{"formula": "SrCa2LaRu", "sg": "P4/mmm, No. 123", "xc": "hybrid DFT (HSE06)", "theoretical energy band gap [eV]": 0.0}
{"formula": "ScNi2In", "sg": "Fm-3m, No. 225", "xc": "AM05+SOC", "V/N [Å^3/atom]": 15}
{"formula": "NaTlSSe", "sg": "I212121, No. 24", "xc": "hybrid DFT (HSE06)", "V/N [Å^3/atom]": 30}
{"formula": "InAl2B2N5", "sg": "Imm2, No. 44", "xc": "SOGGA11", "V/N [Å^3/atom]": 9}
{"formula": "tetradymite (Bi2Te2S)", "sg": "R-3m, No. 166", "xc": "rVV10", "remark": "doubtful: the gap is so narrow that the bands may be crossed or inverted", "theoretical E_g^dir [eV]": 0.142, "lab value": "band gap = 0.22 eV (polycrystal, from the Seebeck coefficient against temperature)"}
{"formula": "Au2P2TeSe3", "sg": "P1, No. 1", "xc": "r2SCAN+D3(BJ)", "remark": "without LO-TO splitting", "top zone-centre optical mode [1/cm]": 483}
{"formula": "MoPd6Al", "sg": "P4/mmm, No. 123", "xc": "r2SCAN+rVV10", "density of states within about 0.2 eV of the Fermi energy [states/eV per atom]": 0.476, "spin polarization around the Fermi energy [%]": 55.12, "largest on-site spin moment [μB]": 1.028}
{"formula": "V3W5", "sg": "Im-3m, No. 229", "case": "under biaxial strain of +1.5% in the (110) plane", "xc": "r2SCAN+rVV10", "V/N [Å^3/atom]": 15}
{"formula": "BaSnS3", "sg": "C2/m, No. 12", "xc": "r2SCAN+SOC", "electron effective mass [m_e]": 0.79}
{"formula": "Ca2Pt2Sn", "sg": "Immm, No. 71", "xc": "DFT (r2SCAN)", "ρ(300 K) [μΩ·cm]": 23}
{"formula": "Sr4Mg2Sb3As", "sg": "Cm", "xc": "PET-MAD-S 1.6 (machine-learned potential)", "V/N [Å^3/atom]": 33}
{"formula": "YZn2", "sg": "P-62m, No. 189", "xc": "hybrid DFT (HSE06)", "V/N [Å^3/atom]": 20}